DFT results

According to DFT-HSE06, a (1 1 0) slab of ordered BaSe0.5Te0.5 (P4/mmm) (16.9 Å film) has a valence band maximum below the vacuum level of 4.8 eV. According to DFT-r2SCAN, Na on the Zr site (site 1 of 2) in hafnium zirconium niobium nitride Hf2Zr2NbN5 (C2) (1 in 6) has a length of lattice vector a of 5.536 Å, a unit-cell parameter b of 16.04 Å, a c lattice constant of 3.195 Å, an average distance from the impurity site to the 6 nearest atoms of 2.335 Å and a lattice volume change on a per-atom basis of -0.139 %. At the EV93 level, the iron germanide FeGe2 (P42/mnm) shows an onset of the high-absorption region (α ≥ 10/μm) of 1.379 eV, a 589 nm reflectivity of 46.72 %, an index of refraction n for 589 nm light of 4.943, an extinction coefficient at 589 nm of 1.337, an index of refraction n for 193 nm light of 1.298 and an extinction coefficient at 193 nm of 2.680. According to DFT-PBEsol, a neutral As monovacancy in Fr2GeAs2 (C2/c) (30-atom cell, from the pure elements) has an E_f of 1.4 eV. At the DFT-r2SCAN level, a (10-11) slab of Pd-Ag compound Pd4Ag (R-3m) (4.8 Å film) shows an E_surf of 1.6 J m-2. At the DFT-r2SCAN level, a neutral Sb interstitial in InAl5As5Sb (Pm) (24-atom cell, from the pure elements) shows an E_f of 3.8 eV. At the DFT (LDA) level, a neutral H interstitial in Sc6InN7 (R-3) (28-atom cell, from the pure elements) (remark: doubtful: it includes the strain energy of another functional's geometry) shows an E_f of 0.7 eV. At the DFT-PBEsol level, the Rh-Au compound RhAu8 (I4/mmm) shows a DOS within ~0.4 eV of EF of 0.581 states/eV per atom. At the DFT-r2SCAN level, the magnesium molybdenum nitride MgMoN2 (P63/mmc) shows a mean atomic volume of 10 Å^3/atom. When it is measured, the volume is 9.68 Å³/atom (298 K, diffraction). According to DFT-r2SCAN, IrPdGe (P4/nmm) has a length of lattice vector a of 3.894 Å, a c lattice constant of 6.248 Å, a theoretical density of 13.01 g/cc, an avg. NN distance rNN of 2.413 Å and a shortest nearest-neighbor distance of 2.385 Å. At the HSEsol level, the tin cadmium mercury sulfide SnCdHg2S4 (I-4) (remark: doubtful: it includes the strain energy of another functional's geometry) shows a ΔE_mix vs. I-42m SnHg3S4 and I-42m SnCd3S4 of 0.866 meV atom⁻¹. At the HISS level, the silver cobalt aluminum fluoride Ag2CoAlF7 (Imma) shows a computed largest spacing between adjacent energy levels near the Fermi level of 4.433 eV, a computed energy gap between occupied and unoccupied states of 4.433 eV and a maximum local spin moment of 2.751 μB.